First-principles data

Within AM05, RaS<sub>2</sub> (space group C2/c, #15) is found to have an atomic volume of 31.2 Å³/atom.

Within r2SCAN, SrPtCuZn (space group R3m, #160) is found to have an atomic volume of 21.4 Å³/atom.

MnCr<sub>3</sub>Al<sub>2</sub>B<sub>4</sub> (space group Cm, #8) was studied in PET-OMat-S (machine-learned potential), where its atomic volume equals 9.3 Å³/atom.

Measurements on MgV2O6 (C2/m) at ambient pressure find a volume of 11.28 Å³/atom (diffraction). Within r2SCAN, magnesium metavanadate (space group C2/m, #12) (at 16 GPa) is found to have an atomic volume of 9.8 Å³/atom.

CoPt<sub>2</sub>NiSi<sub>2</sub> (space group R3m, #160) was studied in LDA, where its atomic volume equals 13.2 Å³/atom.

Zr<sub>2</sub>P<sub>2</sub>O (space group C2/m, #12) (-3% biaxial strain in the (100) plane) was studied in SG4, where its atomic volume equals 17.2 Å³/atom.

Ti8Pb3Ge (space group Imm2) was studied in PBEsol, where its atomic volume equals 17.7 Å³/atom.

RhPt<sub>2</sub>Pd (space group P4/mmm, #123) was studied in r2SCAN, where its atomic volume equals 14.8 Å³/atom.

Within PET-OMat-S (machine-learned potential), Au2InGaO4 (space group Pmma) is found to have an atomic volume of 13.9 Å³/atom.

In the lab, Ba2BiSb2 (Immm) shows a volume of 36.55 Å³/atom (293 K, diffraction). Within PBEsol, Ba<sub>2</sub>BiSb<sub>2</sub> (space group Immm, #71) is found to have an atomic volume of 35.5 Å³/atom.

Within LDA, TaAlRu3 (space group Cmcm) is found to have an atomic volume of 14.0 Å³/atom.

Within vdW-DF3-opt1, Rb4HCl2Br (space group P2/m) (-1% uniaxial strain along [100]) is found to have an atomic volume of 34.1 Å³/atom.

Cu2HgGeSSe3 (space group Cm) was studied in OFR2, where its atomic volume equals 22.0 Å³/atom.

LiNaAg<sub>2</sub>Se<sub>2</sub> (space group P-3m1, #164) was studied in HSE06, where its atomic volume equals 20.9 Å³/atom.

Experimentally, PdP2O6 (Pmna) has a volume of 13.41 Å³/atom (diffraction). Within r2SCAN, PdP<sub>2</sub>O<sub>6</sub> (space group Pmna, #53) is found to have an atomic volume of 13.6 Å³/atom.

In experiments on BaZnSi (P63/mmc), the volume is 26.90 Å³/atom (diffraction). Within HSE12s, BaZnSi (space group P6<sub>3</sub>/mmc, #194) is found to have an atomic volume of 27.3 Å³/atom.

TiIrCu (space group Cmcm) was studied in HSE06, where its atomic volume equals 14.4 Å³/atom.

Within LDA, InAlPAs (space group P-4m2, #115) is found to have an atomic volume of 23.4 Å³/atom.

Within r2SCAN, CsTaAs2 (space group I-42d) is found to have an atomic volume of 38.1 Å³/atom.

In<sub>3</sub>NAs<sub>2</sub> (space group Imm2, #44) was studied in HSE06, where its atomic volume equals 23.3 Å³/atom.

Within PBEsol, CaPd<sub>7</sub> (space group Fm-3m, #225) is found to have an atomic volume of 15.4 Å³/atom.

Mo4RhPt3 (space group Amm2) was studied in PBEsol, where its atomic volume equals 14.7 Å³/atom.

IrAgCu<sub>2</sub> (space group P4/mmm, #123) (at 5 GPa) was studied in HISS, where its atomic volume equals 13.4 Å³/atom.

Experiment gives Ru2Si3 (P-4c2) a volume of 13.47 Å³/atom (diffraction). Within HSEsol, ruthenium sesquisilicide (space group P-3m1, #164) is found to have an atomic volume of 13.6 Å³/atom.

Within PBEsol, Ti<sub>4</sub>RuAlN<sub>2</sub> (space group P-6m2, #187) is found to have an atomic volume of 12.4 Å³/atom.

LaAgSb (space group I41md) was studied in MS-PBEl, where its atomic volume equals 27.3 Å³/atom.

Within HSE06, In<sub>3</sub>Al<sub>2</sub>AsSb<sub>4</sub> (space group R3m, #160) (at 0.5 GPa) is found to have an atomic volume of 31.0 Å³/atom.

Within r2SCAN, Sr<sub>2</sub>IBr<sub>3</sub> (space group P-4m2, #115) is found to have an atomic volume of 36.3 Å³/atom.

ilmenite-type zinc metatitanate (space group R-3, #148) (+2.25% uniaxial strain along [0001]) was studied in PBEsol, where its atomic volume equals 10.3 Å³/atom.

Li<sub>2</sub>Ag<sub>2</sub>TiS<sub>4</sub> (space group I-42m, #121) was studied in r2SCAN, where its atomic volume equals 21.1 Å³/atom.

Ba<sub>2</sub>CuO<sub>3</sub> (space group Immm, #71) was studied in PET-OMat-S (machine-learned potential), where its atomic volume equals 17.6 Å³/atom.

Within PBEsol, CoCuAl (space group I4mm) is found to have an atomic volume of 11.5 Å³/atom.